{"compound": "tetragonal VZnAl2", "space_group": "I-4m2", "method": "r²SCAN", "cell volume per atom [Å³ per atom]": 14.2}
{"compound": "tetragonal LuGe2NbO8", "space_group": "I-4", "method": "GGA-PBEsol", "cell volume per atom [Å³ per atom]": 10.4}
{"compound": "trigonal LaTiBiO6", "space_group": "P312", "method": "MACE-MPA-0 (machine-learned potential)", "cell volume per atom [Å³ per atom]": 14.6}
{"compound": "rhombohedral TaHfCN", "space_group": "R3m", "method": "HISS", "cell volume per atom [Å³ per atom]": 11.3}
{"compound": "MgGa", "space_group": "P-6m2", "experiment": "MgGa (I41/a): volume 19.16 Å³/atom (diffraction)", "method": "SevenNet-l3i5 (machine-learned potential)", "cell volume per atom [Å³ per atom]": 19.9}
{"compound": "SrZrPd2", "space_group": "P4/mmm", "system": "-0.5% biaxial strain in the (001) plane", "method": "r²SCAN", "remark": "doubtful: the k-mesh, or the interpolation on it, may be too coarse", "cell volume per atom [Å³ per atom]": 22.0}
{"compound": "cubic Mg4ZnCd3In4", "space_group": "P-43m", "method": "r²SCAN", "cell volume per atom [Å³ per atom]": 24.1}
{"compound": "SnHgS2", "space_group": "P3m1", "method": "SCAN+rVV10", "cell volume per atom [Å³ per atom]": 26.9}
{"compound": "tetragonal AlHfZn", "space_group": "I4mm", "method": "PET-OMat-S (machine-learned potential)", "cell volume per atom [Å³ per atom]": 17.4}
{"compound": "tetragonal ScZrZn2", "space_group": "P4/mmm", "method": "MS1", "cell volume per atom [Å³ per atom]": 18.5}
{"compound": "chalcopyrite silver aluminum selenide", "system": "at 0.5 gigapascals", "experiment": "AgAlSe2 (I-42d) at ambient pressure: volume 23.83 Å³/atom (diffraction)", "method": "GGA-PBEsol", "cell volume per atom [Å³ per atom]": 23.9}
{"compound": "orthorhombic SrGa2S2Se2", "space_group": "Cccm", "method": "GGA-PBEsol", "cell volume per atom [Å³ per atom]": 24.6}
{"compound": "Ta3W2Cu", "space_group": "P4/mmm", "method": "r²SCAN", "cell volume per atom [Å³ per atom]": 16.2}
{"compound": "rock-salt tin telluride", "space_group": "Fm-3m", "experiment": "volume 31.55 Å³/atom (diffraction)", "method": "PBEsol+SOC", "cell volume per atom [Å³ per atom]": 31.0}
{"compound": "Ni3PtSi8", "space_group": "Pm-3m", "method": "HSE06", "cell volume per atom [Å³ per atom]": 13.7}
{"compound": "orthorhombic V6Pd2CuAu", "space_group": "Amm2", "system": "uniaxial strain ε = -3% along [001]", "method": "GGA-PBEsol", "cell volume per atom [Å³ per atom]": 13.5}
{"compound": "rhombohedral Co3IrSb4TeSe3", "space_group": "R3", "method": "r²SCAN", "cell volume per atom [Å³ per atom]": 19.1}
{"compound": "monoclinic Mg2CdHgSe4", "space_group": "Pm", "method": "LDA", "cell volume per atom [Å³ per atom]": 27.1}
{"compound": "tetragonal HfTi2Mg", "space_group": "P4/mmm", "method": "PET-MAD-S 1.6 (machine-learned potential)", "cell volume per atom [Å³ per atom]": 19.5}
{"compound": "orthorhombic Sr2MgSb2", "space_group": "Cmc21", "system": "uniaxial strain ε = -2.4% along [001]", "method": "HSE06", "cell volume per atom [Å³ per atom]": 33.8}
{"compound": "CaZn3O4", "space_group": "R-3m", "method": "r²SCAN", "cell volume per atom [Å³ per atom]": 10.7}
{"compound": "monoclinic Na4SiCN4", "space_group": "C2/m", "method": "PET-OMat-S (machine-learned potential)", "remark": "doubtful: the cell isn't fully relaxed", "cell volume per atom [Å³ per atom]": 14.9}
{"compound": "orthorhombic NbTiMo4", "space_group": "Cmm2", "method": "GGA-PBEsol", "cell volume per atom [Å³ per atom]": 15.7}
{"compound": "cubic RhAgCu4", "space_group": "F-43m", "method": "r²SCAN", "cell volume per atom [Å³ per atom]": 12.8}
{"compound": "monoclinic Ga2AlPTe3", "space_group": "Cm", "method": "vdW-DF3-opt1", "cell volume per atom [Å³ per atom]": 27.3}
{"compound": "orthorhombic ZrRuNiZn", "space_group": "Pmmm", "method": "LDA", "cell volume per atom [Å³ per atom]": 13.8}
{"compound": "orthorhombic La2YTi", "space_group": "Pmmm", "method": "AM05", "cell volume per atom [Å³ per atom]": 28.6}
{"compound": "cubic MnNi7", "space_group": "Fm-3m", "method": "r2SCAN+rVV10", "cell volume per atom [Å³ per atom]": 10.7}
{"compound": "rhombohedral InGaAl2N4", "space_group": "R3m", "method": "PET-MAD-S 1.6 (machine-learned potential)", "cell volume per atom [Å³ per atom]": 11.9}
{"compound": "In5P2AsBi2", "space_group": "R3m", "method": "r²SCAN", "cell volume per atom [Å³ per atom]": 31.1}
{"compound": "orthorhombic Zr2Cu4Si3Ge", "space_group": "Amm2", "method": "r2SCAN+SOC", "cell volume per atom [Å³ per atom]": 14.5}
{"compound": "hexagonal Hf2ZnN", "space_group": "P63/mmc", "method": "r²SCAN", "cell volume per atom [Å³ per atom]": 15.5}